Simulation summary

Q: What does DFT-LDA give for MoReS2Se2 (P-6m2) (-1.6% biaxial strain in the (0001) plane)?
A: The DOS within ~0.2 eV of EF is 0.307 states/eV per atom.

Task: estimate the GGA-PBE result for LaCoAl2 (Cmmm) (+2% biaxial strain parallel to (001)).
Answer: DOS within ~0.2 eV of EF 0.934 states/eV per atom, E(ε) − E(0) 4.365 meV atom⁻¹ and mean biaxial stress (tension positive) 1.282 GPa

Q: What does r²SCAN give for CoNiSi2 (Pmn21) (+1.5% biaxial strain in the (100) plane)?
A: The DOS within ~0.2 eV of EF is 0.328 states/eV per atom.

Task: estimate the r²SCAN result for ReFeAs (P-62m).
Answer: DOS within ~0.2 eV of EF 0.555 states/eV per atom, spin polarization ratio near the Fermi energy -16.73 % and maximum spin magnetic moment on a single atom 1.303 Bohr magnetons

Task: estimate the revPBE result for rutile IrO2.
Answer: DOS within ~0.2 eV of EF 0.517 states/eV per atom

Task: estimate the GGA-PBE result for AsTe (Fm-3m) (remark: doubtful).
Answer: DOS within ~0.2 eV of EF 0.573 states/eV per atom and mean Fermi velocity ⟨vF⟩ 14.28 10⁵ m/s

Q: What does GGA-PBEsol give for Sr2HfNbO6 (P4/mmm)?
A: The DOS within ~0.2 eV of EF is 0.227 states/eV per atom.

Q: What does GGA-PBE give for Ni3Al (P-6m2)?
A: The DOS within ~0.2 eV of EF is 1.245 states/eV per atom, the mean Fermi velocity ⟨vF⟩ is 2.263 10⁵ m/s, the spin polarization ratio near the Fermi energy is -35.60 % and the maximum spin magnetic moment on a single atom is 0.378 Bohr magnetons.
As measured, Ni3Al (cubic Cu3Au type (L1_2), Pm-3m) has an ordered moment of 0.075 μB (for Ni, magnetisation).

Task: estimate the GGA-PBE result for ZrTaVSi6 (P2).
Answer: DOS within ~0.2 eV of EF 0.278 states/eV per atom

Task: estimate the GGA-PBEsol result for HfCu (P-6m2) (with the lattice vectors of TiCu).
Answer: DOS within ~0.2 eV of EF 0.898 states/eV per atom and mean Fermi velocity ⟨vF⟩ 3.882 10⁵ m/s

Task: estimate the GGA-PBEsol result for Sn5Ge4Pb (R3m).
Answer: DOS within ~0.2 eV of EF 0.138 states/eV per atom

Q: What does GGA-PBEsol give for Bi2TiAlO6 (Amm2)?
A: The DOS within ~0.2 eV of EF is 0.365 states/eV per atom, the spin polarization ratio near the Fermi energy is 41.13 % and the maximum spin magnetic moment on a single atom is 0.375 Bohr magnetons.